Relaxed structures from a DFT study of interstitial P in La2O3 (Ia-3)

They can include metastable forms and reference structures, such as a clean host or a free molecule. Learned potentials proposed many of the starting structures, and made any amorphous part.

A periodic cell (La32O48P, charge +2, net moment 1 μB), relaxed in HSE06:
81
Lattice="0 0 -11.3787 0 11.3787 0 11.3787 0 0" pbc="T T T"
O 4.215 1.502 -10.281
O 7.252 4.247 -10.233
O 1.535 7.277 -10.159
O 9.846 9.89 -10.187
O 10.162 1.674 -10.009
O 4.567 9.769 -9.95
O 1.135 4.17 -9.937
O 6.845 7.268 -9.909
O 7.157 1.155 -9.799
O 4.201 4.546 -9.806
O 9.892 6.8 -9.777
O 1.501 10.664 -9.635
La 5.734 2.907 -8.902
La 11.22 8.368 -8.754
La 3.668 0.02 -8.55
La 2.496 5.696 -8.532
La 8.154 5.69 -8.527
La 8.854 11.358 -8.519
P 0.697 11.258 -8.395
La 11.243 3.004 -8.295
La 5.705 8.476 -8.173
O 1.515 1.104 -7.793
O 9.88 4.572 -7.266
O 4.188 6.835 -7.256
O 7.098 10.225 -7.273
O 6.848 4.109 -7.155
O 4.568 1.627 -7.127
O 1.123 7.218 -7.125
O 10.019 9.611 -7.049
O 9.845 1.452 -6.861
O 1.536 4.145 -6.888
O 7.217 7.121 -6.837
O 4.158 9.897 -6.805
La 2.871 2.545 -5.663
La 8.51 3.173 -5.681
La 5.65 5.665 -5.688
La 2.821 8.206 -5.688
La 11.372 5.662 -5.641
La 8.449 8.774 -5.629
La 5.725 11.368 -5.623
La 11.222 11.269 -5.534
O 7.279 1.463 -4.52
O 4.04 4.194 -4.542
O 9.794 7.116 -4.484
O 1.526 9.906 -4.501
O 1.138 1.555 -4.327
O 10.182 4.092 -4.228
O 4.51 7.262 -4.223
O 6.817 9.812 -4.184
O 4.2 1.183 -4.096
O 7.116 4.516 -4.109
O 1.456 6.84 -4.089
O 9.898 10.182 -4.039
La 5.671 2.852 -3.164
La 11.372 8.476 -3.138
La 2.503 0 -2.852
La 8.172 0.004 -2.845
La 3.164 5.689 -2.843
La 8.828 5.677 -2.836
La 0.002 2.883 -2.546
La 5.674 8.524 -2.521
O 9.902 1.191 -1.648
O 1.463 4.536 -1.591
O 7.121 6.856 -1.575
O 4.214 10.206 -1.6
O 6.849 1.588 -1.489
O 4.508 4.117 -1.462
O 10.184 7.272 -1.447
O 1.153 9.793 -1.398
O 1.541 1.464 -1.198
O 9.815 4.242 -1.178
O 7.296 9.915 -1.165
O 4.046 7.181 -1.144
La 5.747 0.015 -0.072
La 11.244 0.052 -0.146
La 8.506 2.564 -0.03
La 2.832 3.175 -0.002
La 0.005 5.713 -0.041
La 5.66 5.706 0
La 8.508 8.196 -0.005
La 2.878 8.848 -0.04

A periodic cell (La32O48P, charge +1), relaxed in HSE06 with forces of up to 0.14 eV/Å left:
81
Lattice="0 0 -11.3787 0 11.3787 0 11.3787 0 0" pbc="T T T"
La 2.836 3.169 -11.372
La 5.643 5.718 -11.368
O 4.206 1.493 -10.265
O 7.23 4.259 -10.231
O 1.538 7.271 -10.167
O 9.806 9.892 -10.221
O 10.072 1.762 -10.032
O 1.132 4.155 -9.939
O 6.85 7.261 -9.903
O 4.581 9.753 -9.936
O 7.142 1.154 -9.801
O 4.196 4.541 -9.798
O 9.898 6.814 -9.767
O 1.571 10.689 -9.76
La 5.724 2.885 -8.895
La 11.251 8.416 -8.758
La 2.482 5.687 -8.532
La 8.169 5.675 -8.526
La 3.61 11.362 -8.513
La 8.88 11.372 -8.528
P 0.782 11.206 -8.377
La 11.261 2.916 -8.302
La 5.722 8.478 -8.168
O 1.568 1.19 -7.804
O 9.887 4.541 -7.27
O 4.188 6.832 -7.265
O 7.122 10.222 -7.269
O 6.844 4.107 -7.152
O 4.589 1.611 -7.118
O 1.109 7.206 -7.134
O 10.022 9.613 -7.072
O 1.55 4.16 -6.875
O 9.806 1.449 -6.833
O 7.229 7.11 -6.835
O 4.201 9.875 -6.775
La 2.863 2.528 -5.686
La 8.515 3.164 -5.683
La 11.369 5.645 -5.657
La 5.646 5.663 -5.687
La 2.81 8.214 -5.705
La 8.462 8.781 -5.636
La 11.269 11.24 -5.599
La 5.74 11.363 -5.625
O 7.278 1.46 -4.502
O 4.039 4.191 -4.546
O 9.794 7.119 -4.489
O 1.539 9.894 -4.477
O 1.136 1.548 -4.337
O 10.177 4.095 -4.226
O 4.504 7.261 -4.226
O 6.831 9.804 -4.18
O 4.197 1.172 -4.101
O 7.106 4.517 -4.103
O 1.449 6.843 -4.095
O 9.914 10.181 -4.075
La 5.66 2.842 -3.166
La 11.371 8.488 -3.126
La 2.485 0.006 -2.841
La 3.153 5.691 -2.844
La 8.824 5.685 -2.843
La 8.198 11.377 -2.837
La 11.372 2.873 -2.546
La 5.663 8.526 -2.518
O 9.905 1.196 -1.634
O 1.454 4.541 -1.587
O 7.107 6.853 -1.575
O 4.203 10.214 -1.592
O 6.826 1.564 -1.5
O 4.51 4.121 -1.459
O 10.18 7.268 -1.446
O 1.13 9.815 -1.393
O 1.543 1.489 -1.198
O 9.807 4.255 -1.19
O 7.281 9.91 -1.17
O 4.035 7.19 -1.144
La 8.473 2.587 -0.052
La 5.737 0.012 -0.046
La 11.267 0.099 -0.039
La 11.376 5.711 -0.026
La 8.51 8.2 0.001
La 2.855 8.884 -0.024

A periodic cell (La32O48P, net moment 1 μB), relaxed in HSE06 with forces of up to 0.13 eV/Å left:
81
Lattice="0 0 -11.3787 0 11.3787 0 11.3787 0 0" pbc="T T T"
La 2.833 3.173 -11.375
La 5.654 5.719 -11.372
O 4.168 1.495 -10.249
O 7.234 4.266 -10.224
O 1.554 7.163 -10.214
O 9.769 9.931 -10.225
O 10.018 1.751 -9.991
O 1.151 4.119 -9.929
O 6.85 7.279 -9.913
O 4.55 9.783 -9.921
O 7.105 1.153 -9.801
O 4.208 4.542 -9.797
O 9.893 6.835 -9.792
O 1.419 10.164 -9.827
La 5.719 2.888 -8.886
La 11.296 8.477 -8.79
P 0.84 11.31 -8.605
La 3.526 0.031 -8.499
La 8.842 -0.001 -8.537
La 2.49 5.691 -8.537
La 8.192 5.685 -8.532
La 11.339 2.848 -8.271
La 5.707 8.502 -8.182
O 9.907 4.528 -7.283
O 4.207 6.841 -7.271
O 7.104 10.231 -7.269
O 1.485 1.24 -7.208
O 6.856 4.109 -7.155
O 4.586 1.62 -7.125
O 1.137 7.255 -7.144
O 10.013 9.617 -7.091
O 9.793 1.434 -6.855
O 1.57 4.228 -6.858
O 7.238 7.122 -6.848
O 4.172 9.899 -6.795
La 2.817 2.52 -5.66
La 8.535 3.168 -5.699
La 5.664 5.669 -5.69
La 11.374 5.671 -5.685
La 2.832 8.203 -5.698
La 11.349 11.277 -5.72
La 5.724 0.002 -5.633
La 8.473 8.811 -5.642
O 7.286 1.469 -4.513
O 4.076 4.225 -4.523
O 9.791 7.127 -4.507
O 1.568 9.896 -4.52
O 1.129 1.555 -4.231
O 10.199 4.101 -4.238
O 4.522 7.27 -4.229
O 6.818 9.819 -4.183
O 4.206 1.172 -4.089
O 7.134 4.522 -4.114
O 1.459 6.846 -4.105
O 9.911 10.197 -4.091
La 5.669 2.85 -3.177
La 11.364 8.523 -3.164
La 8.843 5.692 -2.851
La 2.473 0.003 -2.844
La 3.163 5.69 -2.846
La 8.209 11.377 -2.846
La 11.369 2.862 -2.538
La 5.669 8.534 -2.51
O 9.899 1.194 -1.613
O 1.457 4.533 -1.589
O 7.124 6.854 -1.582
O 4.199 10.204 -1.585
O 6.815 1.563 -1.499
O 4.524 4.119 -1.458
O 10.2 7.272 -1.459
O 1.133 9.815 -1.451
O 1.551 1.479 -1.165
O 9.786 4.253 -1.193
O 4.062 7.171 -1.158
O 7.273 9.912 -1.169
La 5.71 0.005 -0.044
La 11.298 0.101 -0.025
La 8.469 2.576 -0.042
La 11.369 5.694 -0.01
La 8.526 8.206 -0.007
La 2.822 8.863 -0.02

A periodic cell (La32O48P, charge -1), relaxed in HSE06:
81
Lattice="0 0 -11.3787 0 11.3787 0 11.3787 0 0" pbc="T T T"
La 8.619 8.225 -11.368
La 0 0.132 -11.319
La 2.97 3.189 -11.316
La 5.752 5.704 -11.328
O 9.89 9.928 -10.274
O 4.308 1.486 -10.244
O 7.342 4.249 -10.184
O 1.645 7.237 -10.184
O 7.265 1.093 -9.975
O 10.104 1.863 -9.961
O 4.653 9.748 -9.955
O 1.246 4.184 -9.932
O 6.946 7.282 -9.912
O 4.274 4.605 -9.79
O 10.003 6.881 -9.772
O 1.621 10.335 -9.648
La 11.361 8.573 -8.764
La 5.959 2.755 -8.732
La 3.618 11.358 -8.557
P 0.858 0.047 -8.5
La 2.586 5.715 -8.521
La 8.256 5.734 -8.519
La 8.848 0.145 -8.409
La 11.353 2.984 -8.32
La 5.797 8.501 -8.17
O 9.96 4.567 -7.299
O 7.241 10.075 -7.286
O 7.336 1.534 -7.191
O 6.871 4.305 -7.163
O 4.269 6.862 -7.232
O 4.381 1.674 -7.126
O 1.219 7.282 -7.12
O 10.127 9.632 -6.993
O 1.63 4.153 -6.874
O 10.227 1.503 -6.792
O 7.315 7.144 -6.812
O 4.288 9.921 -6.825
La 5.982 0.166 -5.793
La 8.514 3.064 -5.809
La 0.055 5.667 -5.658
La 5.759 5.711 -5.665
La 2.935 8.239 -5.682
La 2.962 2.608 -5.559
La 8.541 8.792 -5.62
La 0.006 11.222 -5.597
O 4.145 4.251 -4.486
O 9.893 7.117 -4.476
O 1.671 9.894 -4.457
O 1.258 1.548 -4.275
O 7.425 1.501 -4.348
O 10.341 4.116 -4.207
O 4.59 7.306 -4.197
O 6.931 9.868 -4.201
O 4.323 1.249 -4.072
O 7.217 4.524 -4.127
O 1.546 6.842 -4.083
O 10.017 10.175 -4.033
La 5.795 2.862 -3.131
La 0.097 8.502 -3.112
La 8.934 5.66 -2.86
La 2.597 0.019 -2.823
La 8.299 0 -2.812
La 3.252 5.726 -2.799
La 0.085 2.879 -2.514
La 5.767 8.559 -2.52
O 10.019 1.198 -1.57
O 1.56 4.558 -1.569
O 7.212 6.85 -1.597
O 4.279 10.204 -1.603
O 6.899 1.568 -1.489
O 4.618 4.136 -1.428
O 10.293 7.279 -1.445
O 1.22 9.833 -1.384
O 1.674 1.495 -1.15
O 9.906 4.271 -1.183
O 7.358 9.895 -1.179
O 4.147 7.192 -1.123
La 5.814 0.01 -0.057
La 8.546 2.591 -0.054
La 0.092 5.74 -0.002
La 2.926 8.879 -0.005

A periodic cell (La32O48P, charge -2, net moment 1 μB), relaxed in HSE06 with forces of up to 0.10 eV/Å left:
81
Lattice="0 0 -11.3787 0 11.3787 0 11.3787 0 0" pbc="T T T"
La 8.649 8.237 -11.351
La 2.964 3.191 -11.306
La 0.084 5.738 -11.348
La 5.762 5.689 -11.339
La 0.101 0.109 -11.226
O 4.309 1.47 -10.28
O 7.355 4.234 -10.193
O 1.673 7.163 -10.208
O 9.919 9.957 -10.233
O 7.27 1.07 -9.978
O 4.701 9.709 -9.999
O 10.115 1.847 -9.929
O 1.228 4.169 -9.908
O 6.962 7.273 -9.918
O 1.704 10.127 -9.887
O 4.274 4.598 -9.79
O 10.016 6.914 -9.758
La 0.079 8.669 -8.781
La 5.943 2.732 -8.745
La 3.572 11.289 -8.636
La 2.581 5.717 -8.519
La 8.255 5.734 -8.525
La 8.86 0.173 -8.376
La 11.312 3.014 -8.272
P 0.904 0.317 -8.241
La 5.794 8.491 -8.179
O 7.248 10.07 -7.299
O 7.287 1.537 -7.196
O 4.369 1.632 -7.175
O 6.833 4.312 -7.178
O 9.927 4.615 -7.249
O 4.268 6.859 -7.233
O 1.234 7.298 -7.116
O 10.146 9.679 -7.001
O 1.612 4.182 -6.856
O 4.291 9.898 -6.852
O 7.316 7.144 -6.817
O 10.078 1.576 -6.663
La 5.952 0.16 -5.82
La 8.467 3.085 -5.796
La 5.744 5.716 -5.668
La 2.922 8.26 -5.692
La 2.934 2.562 -5.617
La 0.056 5.681 -5.64
La 8.55 8.805 -5.633
La 11.344 11.3 -5.56
O 4.129 4.23 -4.524
O 9.883 7.123 -4.479
O 1.659 9.913 -4.463
O 7.396 1.498 -4.345
O 1.252 1.569 -4.246
O 10.339 4.133 -4.175
O 4.581 7.309 -4.21
O 6.932 9.858 -4.215
O 4.31 1.229 -4.116
O 7.185 4.537 -4.092
O 1.546 6.857 -4.071
O 9.988 10.166 -4.022
La 5.763 2.842 -3.146
La 0.089 8.523 -3.116
La 2.593 0.021 -2.825
La 3.252 5.698 -2.819
La 8.941 5.666 -2.848
La 8.3 11.377 -2.806
La 0.092 2.876 -2.49
La 5.791 8.537 -2.532
O 10.034 1.192 -1.56
O 1.559 4.567 -1.551
O 7.238 6.848 -1.574
O 4.302 10.188 -1.649
O 6.899 1.571 -1.495
O 4.615 4.114 -1.433
O 10.304 7.285 -1.433
O 1.229 9.838 -1.444
O 9.897 4.264 -1.17
O 4.197 7.134 -1.177
O 7.374 9.89 -1.182
O 1.696 1.501 -1.138
La 5.816 11.376 -0.074
La 8.565 2.557 -0.047
La 2.927 8.844 -0.042

A periodic cell (La32O48P, charge -3), relaxed in HSE06:
81
Lattice="0 0 -11.3787 0 11.3787 0 11.3787 0 0" pbc="T T T"
La 5.777 5.669 -11.356
La 2.951 3.187 -11.28
La 0.086 5.737 -11.338
La 8.668 8.25 -11.333
La 0.184 0.118 -11.148
O 4.318 1.457 -10.318
O 7.377 4.22 -10.198
O 1.689 7.124 -10.215
O 9.963 9.978 -10.202
O 4.717 9.635 -10.058
O 7.271 1.048 -9.989
O 1.705 10.026 -9.989
O 10.13 1.793 -9.912
O 1.212 4.18 -9.902
O 6.975 7.258 -9.926
O 4.282 4.595 -9.791
O 10.026 6.926 -9.747
La 5.934 2.712 -8.756
La 0.131 8.703 -8.787
La 3.561 11.244 -8.691
La 2.577 5.711 -8.51
La 8.255 5.74 -8.518
La 8.858 0.187 -8.352
La 11.272 3.035 -8.254
La 5.798 8.478 -8.191
P 1.148 0.657 -7.928
O 7.253 10.063 -7.315
O 7.26 1.544 -7.207
O 4.414 1.591 -7.211
O 6.806 4.32 -7.193
O 9.886 4.655 -7.186
O 4.264 6.862 -7.239
O 1.246 7.321 -7.112
O 10.171 9.741 -7.032
O 4.305 9.871 -6.873
O 1.593 4.237 -6.839
O 7.312 7.145 -6.814
O 9.949 1.591 -6.599
La 5.934 0.158 -5.842
La 8.425 3.104 -5.783
La 2.882 2.492 -5.725
La 5.712 5.707 -5.677
La 2.917 8.289 -5.689
La 8.57 8.819 -5.657
La 11.313 0.001 -5.555
La 0.049 5.694 -5.629
O 4.109 4.215 -4.545
O 9.863 7.13 -4.472
O 1.647 9.917 -4.455
O 7.363 1.494 -4.344
O 4.29 1.203 -4.158
O 1.246 1.593 -4.207
O 4.577 7.306 -4.221
O 6.94 9.835 -4.229
O 10.338 4.146 -4.15
O 7.155 4.551 -4.067
O 1.543 6.867 -4.063
O 9.955 10.143 -4.013
La 5.723 2.825 -3.167
La 0.084 8.545 -3.119
La 2.585 0.019 -2.837
La 8.302 -0.001 -2.816
La 3.244 5.674 -2.839
La 8.94 5.662 -2.835
La 0.087 2.866 -2.475
La 5.801 8.521 -2.546
O 4.318 10.176 -1.684
O 10.036 1.18 -1.553
O 7.257 6.854 -1.56
O 6.89 1.565 -1.499
O 1.556 4.563 -1.544
O 1.227 9.852 -1.477
O 4.604 4.09 -1.434
O 10.301 7.292 -1.421
O 4.231 7.089 -1.212
O 7.392 9.885 -1.19
O 1.708 1.505 -1.123
O 9.889 4.257 -1.149
La 2.923 8.805 -0.09
La 5.816 11.354 -0.088
La 8.576 2.52 -0.048

A periodic cell (La32O48P, charge +5), relaxed in DD-RSH-CAM:
81
Lattice="0 0 -11.3787 0 11.3787 0 11.3787 0 0" pbc="T T T"
O 7.21 4.233 -10.265
O 4.221 1.469 -10.241
O 1.542 7.242 -10.194
O 9.756 9.864 -10.175
O 1.065 4.129 -9.923
O 6.808 7.249 -9.9
O 4.548 9.794 -9.932
O 7.312 1.232 -9.85
O 4.158 4.517 -9.795
O 9.865 6.752 -9.83
O 1.343 10.518 -9.452
O 11.028 0.927 -9.405
La 5.695 2.922 -8.898
La 11.31 8.245 -8.934
P 0.483 0 -8.535
La 3.565 0 -8.535
La 8.707 0 -8.534
La 2.512 5.69 -8.535
La 8.118 5.69 -8.535
La 5.695 8.459 -8.173
La 11.309 3.134 -8.135
O 11.028 10.451 -7.665
O 1.343 0.861 -7.618
O 4.158 6.863 -7.275
O 6.808 4.13 -7.17
O 9.865 4.629 -7.24
O 7.311 10.147 -7.218
O 4.548 1.585 -7.137
O 1.065 7.25 -7.146
O 9.755 1.514 -6.895
O 1.542 4.138 -6.877
O 7.211 7.147 -6.807
O 4.221 9.91 -6.828
La 8.467 3.206 -5.676
La 5.625 5.685 -5.683
La 2.811 8.229 -5.69
La 5.707 0.021 -5.62
La 2.928 2.568 -5.627
La 11.349 5.697 -5.603
La 8.334 8.749 -5.517
La 11.258 0.139 -5.394
O 7.256 1.457 -4.498
O 4.039 4.207 -4.534
O 9.77 7.161 -4.516
O 1.495 9.993 -4.507
O 1.181 1.639 -4.273
O 10.171 4.1 -4.215
O 4.464 7.271 -4.235
O 6.811 9.761 -4.197
O 9.849 10.205 -4.156
O 4.22 1.174 -4.118
O 7.089 4.538 -4.107
O 1.435 6.885 -4.103
La 5.647 2.888 -3.173
La 11.361 8.487 -3.182
La 2.548 0 -2.844
La 8.139 0.002 -2.845
La 3.132 5.689 -2.846
La 8.808 5.689 -2.846
La 11.36 2.895 -2.51
La 5.647 8.489 -2.516
O 1.435 4.495 -1.587
O 7.09 6.84 -1.584
O 4.221 10.204 -1.573
O 9.851 1.175 -1.536
O 6.81 1.619 -1.492
O 4.464 4.11 -1.456
O 10.169 7.279 -1.477
O 1.18 9.738 -1.417
O 1.494 1.388 -1.185
O 9.769 4.219 -1.175
O 4.037 7.171 -1.159
O 7.256 9.923 -1.194
La 11.259 11.24 -0.298
La 8.335 2.628 -0.173
La 11.348 5.681 -0.087
La 2.93 8.811 -0.064
La 5.707 11.358 -0.07
La 2.813 3.149 0.001
La 5.624 5.697 -0.008
La 8.465 8.175 -0.015

A periodic cell (La32O48P, charge +4, net moment 1 μB), relaxed in DD-RSH-CAM:
81
Lattice="0 0 -11.3787 0 11.3787 0 11.3787 0 0" pbc="T T T"
La 2.816 3.145 -11.368
La 5.632 5.697 -11.374
O 7.226 4.234 -10.261
O 4.253 1.472 -10.249
O 1.539 7.226 -10.186
O 9.79 9.865 -10.208
O 1.073 4.126 -9.916
O 9.874 6.734 -9.869
O 6.804 7.258 -9.891
O 4.543 9.792 -9.932
O 7.349 1.197 -9.83
O 4.181 4.509 -9.794
O 11.03 0.975 -9.453
O 1.392 10.603 -9.53
La 5.726 2.921 -8.892
La 11.256 8.266 -8.872
P 0.532 0.073 -8.604
La 3.589 0.019 -8.536
La 2.513 5.699 -8.535
La 8.143 5.743 -8.506
La 8.729 11.308 -8.493
La 5.679 8.467 -8.163
La 11.304 3.142 -8.138
O 1.387 0.951 -7.696
O 11.12 10.516 -7.72
O 4.165 6.853 -7.271
O 6.818 4.131 -7.164
O 9.85 4.611 -7.238
O 1.148 7.23 -7.162
O 7.198 10.197 -7.213
O 4.537 1.612 -7.134
O 9.753 1.488 -6.885
O 1.518 4.147 -6.871
O 7.134 7.134 -6.77
O 4.179 9.912 -6.827
La 8.47 3.19 -5.672
La 5.602 5.66 -5.684
La 2.805 8.221 -5.693
La 5.704 0.007 -5.616
La 2.901 2.566 -5.632
La 11.304 5.756 -5.643
La 8.334 8.672 -5.537
La 11.253 0.082 -5.426
O 7.242 1.464 -4.494
O 4.017 4.193 -4.516
O 9.731 7.141 -4.45
O 1.496 9.975 -4.506
O 1.156 1.605 -4.298
O 10.169 4.108 -4.22
O 4.46 7.258 -4.223
O 6.785 9.808 -4.183
O 4.197 1.189 -4.105
O 7.079 4.522 -4.102
O 1.412 6.877 -4.102
O 9.859 10.206 -4.125
La 5.643 2.877 -3.16
La 11.347 8.482 -3.173
La 2.547 11.37 -2.852
La 8.136 11.372 -2.864
La 3.122 5.688 -2.84
La 8.796 5.665 -2.826
La 11.36 2.888 -2.523
La 5.655 8.494 -2.523
O 1.442 4.481 -1.588
O 7.089 6.839 -1.573
O 4.224 10.201 -1.57
O 9.855 1.177 -1.542
O 6.817 1.619 -1.474
O 10.171 7.267 -1.471
O 4.463 4.112 -1.447
O 1.181 9.731 -1.425
O 1.506 1.385 -1.202
O 9.781 4.199 -1.17
O 7.264 9.918 -1.192
O 4.034 7.174 -1.148
La 11.256 11.234 -0.311
La 8.355 2.61 -0.146
La 11.358 5.688 -0.07
La 5.719 11.347 -0.066
La 8.477 8.169 -0.009
La 2.911 8.809 -0.048

A periodic cell (La32O48P, charge +3), relaxed in DD-RSH-CAM:
81
Lattice="0 0 -11.3787 0 11.3787 0 11.3787 0 0" pbc="T T T"
La 5.743 0.003 -11.365
La 5.674 5.691 -11.377
La 8.437 8.107 -11.366
La 2.904 3.278 -11.234
P 1.034 1.035 -10.35
O 4.28 1.517 -10.22
O 7.282 4.232 -10.243
O 1.554 7.35 -10.176
O 9.719 9.817 -10.193
O 10.855 1.252 -10.143
O 1.241 10.856 -10.133
O 1.164 4.281 -9.868
O 6.809 7.245 -9.898
O 4.455 9.853 -9.91
O 7.35 1.208 -9.829
O 4.224 4.544 -9.774
O 9.926 6.849 -9.752
La 5.776 2.873 -8.871
La 11.287 8.461 -8.827
La 3.277 0.149 -8.481
La 8.202 5.687 -8.503
La 2.513 5.777 -8.511
La 8.89 11.321 -8.478
La 5.682 8.551 -8.2
La 0.15 2.904 -8.107
O 9.948 4.518 -7.258
O 4.236 6.891 -7.254
O 7.2 10.239 -7.296
O 4.543 1.61 -7.16
O 1.14 7.283 -7.152
O 1.516 1.165 -7.103
O 6.891 4.131 -7.149
O 10.233 9.799 -7.111
O 9.853 1.475 -6.929
O 4.127 9.948 -6.866
O 1.609 4.225 -6.84
O 7.273 7.177 -6.848
La 5.69 0.007 -5.711
La 8.55 3.185 -5.702
La 0.007 5.675 -5.693
La 5.702 5.701 -5.682
La 2.881 8.203 -5.698
La 8.522 8.848 -5.682
La 0.003 0.02 -5.642
La 2.873 2.514 -5.607
O 7.244 1.486 -4.574
O 4.13 4.236 -4.493
O 9.795 7.127 -4.544
O 1.633 9.926 -4.535
O 6.84 9.796 -4.257
O 10.239 4.088 -4.185
O 4.536 7.274 -4.207
O 4.232 1.141 -4.102
O 7.177 4.537 -4.111
O 1.486 6.81 -4.14
O 1.207 1.555 -4.034
O 9.94 10.227 -4.007
La 0.018 8.438 -3.277
La 5.686 2.882 -3.182
La 8.107 0.018 -2.946
La 8.848 5.701 -2.862
La 2.557 11.288 -2.924
La 3.185 5.682 -2.833
La 11.321 2.908 -2.494
La 5.702 8.523 -2.536
O 9.817 1.192 -1.666
O 7.127 6.84 -1.589
O 1.192 9.719 -1.568
O 4.273 10.233 -1.586
O 6.848 1.634 -1.459
O 1.475 4.455 -1.531
O 4.518 4.127 -1.435
O 10.226 7.378 -1.444
O 9.798 4.273 -1.151
O 7.377 9.94 -1.158
O 4.088 7.2 -1.145
La 10.781 10.781 -0.603
O 1.251 1.242 -0.529
La 8.461 2.556 -0.097
La 2.906 8.89 -0.064
La 0.02 5.742 -0.004

A periodic cell (La32O48P, charge +2, net moment 1 μB), relaxed in DD-RSH-CAM:
81
Lattice="0 0 -11.3787 0 11.3787 0 11.3787 0 0" pbc="T T T"
O 4.223 1.504 -10.279
O 7.247 4.244 -10.23
O 1.532 7.278 -10.157
O 9.851 9.892 -10.186
O 10.157 1.676 -10.009
O 1.134 4.176 -9.936
O 6.844 7.263 -9.91
O 4.559 9.777 -9.95
O 7.159 1.158 -9.803
O 4.204 4.546 -9.811
O 9.886 6.801 -9.774
O 1.493 10.677 -9.617
La 5.734 2.905 -8.904
La 11.214 8.361 -8.759
La 3.667 0.023 -8.552
La 2.493 5.695 -8.532
La 8.144 5.688 -8.527
La 8.862 11.357 -8.52
P 0.714 11.259 -8.388
La 11.242 3.006 -8.29
La 5.707 8.48 -8.172
O 1.511 1.099 -7.81
O 9.878 4.569 -7.269
O 4.189 6.839 -7.254
O 7.1 10.223 -7.27
O 6.847 4.113 -7.154
O 4.561 1.619 -7.128
O 1.12 7.21 -7.126
O 10.011 9.611 -7.05
O 9.848 1.449 -6.862
O 1.534 4.143 -6.888
O 7.213 7.123 -6.84
O 4.165 9.896 -6.811
La 2.878 2.546 -5.656
La 8.509 3.175 -5.681
La 5.65 5.667 -5.687
La 2.819 8.203 -5.691
La 11.37 5.66 -5.64
La 8.451 8.776 -5.634
La 5.727 11.365 -5.624
La 11.221 11.264 -5.53
O 7.277 1.461 -4.518
O 4.044 4.193 -4.539
O 9.796 7.116 -4.482
O 1.522 9.904 -4.493
O 1.144 1.55 -4.331
O 10.179 4.094 -4.227
O 4.506 7.26 -4.224
O 6.821 9.814 -4.187
O 4.204 1.186 -4.096
O 7.117 4.513 -4.113
O 1.453 6.84 -4.092
O 9.9 10.181 -4.044
La 5.676 2.85 -3.166
La 11.372 8.474 -3.138
La 2.499 0 -2.852
La 8.17 0.003 -2.845
La 3.167 5.691 -2.844
La 8.832 5.677 -2.837
La 0 2.883 -2.542
La 5.675 8.526 -2.522
O 9.905 1.187 -1.641
O 1.46 4.537 -1.587
O 7.121 6.861 -1.574
O 4.217 10.204 -1.599
O 6.852 1.581 -1.489
O 4.506 4.121 -1.464
O 10.18 7.268 -1.446
O 1.158 9.797 -1.392
O 1.539 1.466 -1.204
O 9.817 4.241 -1.181
O 7.292 9.915 -1.168
O 4.05 7.184 -1.146
La 5.75 0.017 -0.071
La 11.247 0.059 -0.145
La 8.506 2.561 -0.029
La 2.834 3.181 -0.001
La 0 5.713 -0.04
La 5.662 5.705 -0.003
La 8.506 8.194 -0.004
La 2.885 8.847 -0.049

A periodic cell (La32O48P, charge +1), relaxed in DD-RSH-CAM:
81
Lattice="0 0 -11.3787 0 11.3787 0 11.3787 0 0" pbc="T T T"
La 2.835 3.173 -11.371
La 5.647 5.715 -11.37
O 4.217 1.495 -10.266
O 7.228 4.255 -10.228
O 1.535 7.274 -10.162
O 9.807 9.888 -10.224
O 10.076 1.756 -10.034
O 1.132 4.162 -9.939
O 6.85 7.258 -9.905
O 4.574 9.76 -9.933
O 7.145 1.159 -9.804
O 4.194 4.541 -9.804
O 9.895 6.815 -9.764
O 1.56 10.72 -9.746
La 5.722 2.884 -8.9
La 11.245 8.413 -8.759
La 2.478 5.687 -8.529
La 8.161 5.676 -8.526
La 3.616 11.363 -8.512
La 8.891 11.368 -8.525
P 0.796 11.208 -8.376
La 11.256 2.922 -8.299
La 5.722 8.479 -8.163
O 1.555 1.183 -7.84
O 9.884 4.542 -7.269
O 4.185 6.836 -7.26
O 7.122 10.219 -7.263
O 6.845 4.11 -7.153
O 4.583 1.605 -7.119
O 1.107 7.2 -7.135
O 10.013 9.611 -7.069
O 1.545 4.156 -6.876
O 9.806 1.453 -6.834
O 7.223 7.111 -6.836
O 4.213 9.873 -6.775
La 2.871 2.529 -5.681
La 8.515 3.169 -5.682
La 11.369 5.647 -5.657
La 5.644 5.663 -5.688
La 2.806 8.213 -5.708
La 8.461 8.783 -5.636
La 11.267 11.235 -5.596
La 5.744 11.364 -5.623
O 7.28 1.461 -4.498
O 4.039 4.19 -4.543
O 9.795 7.117 -4.483
O 1.536 9.893 -4.469
O 1.145 1.546 -4.343
O 10.176 4.097 -4.225
O 4.501 7.26 -4.226
O 6.832 9.807 -4.18
O 4.199 1.177 -4.098
O 7.106 4.516 -4.106
O 1.449 6.842 -4.096
O 9.914 10.18 -4.078
La 5.665 2.841 -3.17
La 11.373 8.487 -3.134
La 2.481 0.005 -2.842
La 3.159 5.694 -2.844
La 8.829 5.683 -2.841
La 8.189 11.377 -2.836
La 11.372 2.872 -2.539
La 5.663 8.531 -2.514
O 9.905 1.194 -1.632
O 1.454 4.541 -1.585
O 7.106 6.857 -1.577
O 4.204 10.211 -1.59
O 6.829 1.562 -1.498
O 4.506 4.123 -1.461
O 10.18 7.265 -1.447
O 1.139 9.813 -1.389
O 1.539 1.489 -1.204
O 9.811 4.253 -1.191
O 7.282 9.908 -1.172
O 4.037 7.191 -1.144
La 5.742 0.011 -0.046
La 11.264 0.095 -0.048
La 8.476 2.581 -0.05
La 11.374 5.71 -0.026
La 8.51 8.194 0.001
La 2.863 8.883 -0.029
